According to PBEsol+D3, the (11-20) facet of CsLuS<sub>2</sub> (#194) (7.9 Å thick film) (remark: doubtful: it includes the strain energy of another functional's geometry) has a surface formation energy of 0.8 J m⁻².

According to DFT-r2SCAN, the (100) facet of SrPd<sub>2</sub>Ge<sub>2</sub> (#139) (6.5 Å thick film) has a surface formation energy of 1.0 J m⁻².

Experiment gives Ti2O3 (R-3c) a volume of 10.53 Å³/atom (diffraction). According to DFT-PBE, alpha-Ti<sub>2</sub>O<sub>3</sub> has a cell volume per atom of 11 Å³/atom.

At the MACE-MPA-0 (machine-learned potential) level, a neutral In-on-Au antisite in Au<sub>2</sub>CuIn (#123) (32-atom supercell at +1% equibiaxial strain parallel to (001), pure elements as reservoirs) shows a defect formation enthalpy ΔH<sub>f</sub> of 0.4 eV.

At the r2SCAN+rVV10 level, CoAgGe2 (Pmc21) (remark: doubtful: it includes the strain energy of another functional's geometry) shows a formation energy from the elements of 0.1 eV/atom.

According to DFT-PBEsol, Cl incorporated on the Se sublattice in a sheet of Ti<sub>4</sub>S<sub>4</sub>TeSe<sub>3</sub> (1-in-9 replacement) (remark: doubtful) has a WF of 5.4 eV.

According to DFT-r2SCAN, a neutral Ta-on-Mo antisite (next to 8 Al, 3 Cu and 1 Mo) in TaMo<sub>2</sub>Cu<sub>2</sub>Al<sub>6</sub> (#8) (33-atom host supercell) has a DOS within ~0.4 eV of E<sub>F</sub> of 0.412 states/eV per atom.

At the MACE-MPA-0 (machine-learned potential) level, HfZr<sub>2</sub>Ti<sub>2</sub>N<sub>5</sub> (#12) shows a shear modulus (VRH average) of 128.3 GPa and an E<sub>VRH</sub> of 329.9 GPa.

At the DFT-PBE level, HgMg3Zn2S4Se2 (Cm) shows a formation energy from the elements of -1.0 eV/atom.

According to DFT-PBEsol, a neutral S vacancy (site 1 of 4) in MgZn3S4 (P3m1) (under +1% of biaxial strain in the (0001) plane, 32-atom cell) has a mean outward relaxation of the nearest neighbours around the defect of -0.185 Å and a greatest distance moved by any host atom of 0.666 Å.

According to DFT-PBE, the (001) facet of pyrite-type PdSe<sub>2</sub> (9.4 Å thick film) has a DOS within ~0.2 eV of E<sub>F</sub> of 0.414 states/eV per atom.

At the DFT-r2SCAN level, AlBSb<sub>2</sub> (#160) shows a DOS within ~0.4 eV of E<sub>F</sub> of 0.045 states/eV per atom.

At the DFT-PBEsol level, the (111) surface of NaTh3 (Pm-3m) (14.3 Å film) (remark: doubtful) shows a DOS within ~0.2 eV of E<sub>F</sub> of 1.448 states/eV per atom.

At the DFT (LDA) level, the (001) facet of ZrTiO<sub>4</sub> (#88) (7.8 Å thick film) shows a CBM depth below vacuum of 4.4 eV.

At the PET-OMat-S (machine-learned potential) level, AgInTe<sub>2</sub> (#160) shows a lowest Γ-point phonon frequency excluding acoustic modes (imaginary reported as negative) of 23.11 cm^-1.

At the PET-OMat-S (machine-learned potential) level, the (11-20) facet of RuNi (#166) (6.6 Å thick film) shows a surface formation energy of 2.4 J m⁻².

As measured, undoped Si3N4 (amorphous) has a band gap of 5.0 eV (approximate value). At the DFT-PBE level, a neutral vacant Si site in β-Si<sub>3</sub>N<sub>4</sub> (42-atom host supercell) (remark: doubtful: the moment doesn't fit the electron count, so bands are partly filled on this k-mesh) shows a calculated largest gap near E<sub>F</sub> of 3.641 eV and a calculated gap between the highest occupied and lowest unoccupied levels of 0.000 eV.

Measurements on Fe (γ, Fm-3m) find a work function of 4.31 eV (thermionic). According to DFT-PBE, the (110) facet of fcc Fe (4.9 Å thick film) has a WF of 4.0 eV.

According to DFT-PBE, the (100) facet of GaAl<sub>4</sub>As<sub>5</sub> (#44) (4.0 Å thick film) (remark: doubtful: it includes the strain energy of another functional's geometry) has a surface formation energy of 0.6 J m⁻².

At the DFT-r2SCAN level, PdPt<sub>7</sub>Ge<sub>4</sub>Si<sub>4</sub> (#8) (remark: doubtful: it includes the strain energy of another functional's geometry) shows a formation energy from the elements of -0.6 eV/atom.

In experiments on CdF2 (Fm-3m), the ionisation energy is 11.7 eV (photoemission threshold, UPS). At the revPBE+D3(BJ) level, the (111) facet of fluorite CdF<sub>2</sub> (#225) (19.0 Å thick film) shows a valence band maximum below the vacuum level of 8.1 eV.

At the PBE0@PBE level, the (100) facet of Al<sub>4</sub>N<sub>3</sub>F<sub>3</sub> (#5) (8.1 Å thick film) shows a calculated smallest valence-to-conduction band gap at the same k-point of 3.595 eV.

According to DFT-PBE, the (0001) facet of Mg<sub>3</sub>Au (#194) (12.7 Å thick film) (remark: doubtful: it includes the strain energy of another functional's geometry) has a surface formation energy of 0.9 J m⁻².

According to DFT-PBEsol, the (11-20) facet of InGaAs<sub>2</sub> (#156) (4.1 Å thick film) has a valence band maximum below the vacuum level of 5.4 eV.

According to DFT-PBE, a neutral B interstitial in Be5Zr (P6/mmm) (54-atom cell, Zr-rich) has a defect formation enthalpy ΔH<sub>f</sub> of 2.2 eV.

According to PET-OMat-S (machine-learned potential), Ti<sub>3</sub>NbN<sub>4</sub> (#139) has a formation energy from the elements of -1.6 eV/atom.

According to DFT-r2SCAN, YSc<sub>3</sub>Pt<sub>4</sub>Bi<sub>4</sub> (#215) has a bulk elastic modulus of 106 GPa.

Measurements on Zr (Im-3m) find a = 3.61 Å (β, bcc, high-temperature phase) and a density of 6.45 g/cm³ (β, high-temperature phase, first solid formed on freezing). At the DFT-PBE level, beta-Zr (Im-3m) shows a unit-cell edge length a of 3.574 Å, a ρ of 6.636 g/cm3, an average nearest-neighbour interatomic distance of 3.095 Å and an avg. distance from Zr to its 8 NNs of 3.095 Å.

According to DFT-r2SCAN, the (11-20) facet of CaZnO<sub>2</sub> (#166) (4.8 Å thick film) has a calculated smallest valence-to-conduction band gap at the same k-point of 1.547 eV.

According to DFT-PBEsol, a (10-10) thin film of Ag<sub>3</sub>In (t ≈ 8 Å, outermost In atoms replaced with Au) (remark: doubtful) has a DOS within ~0.2 eV of E<sub>F</sub> of 0.321 states/eV per atom.

When undoped GeO2 (amorphous) is measured, the optical gap is 5.6 eV (absorption edge, fused glass). According to DFT-r2SCAN, Si substituting for Ge in alpha-PbO2-type GeO2 (Pbcn) (1 in 8) has a calculated largest gap near E<sub>F</sub> of 2.989 eV and a calculated gap between the highest occupied and lowest unoccupied levels of 2.989 eV.

Experiment gives Sn3N4 (Fd-3m) an ionisation energy of 5.9 eV (film). According to DFT-PBEsol, the (0001) facet of beta-Sn<sub>3</sub>N<sub>4</sub> (#176) (8.6 Å thick film) has a valence band maximum below the vacuum level of 5.8 eV.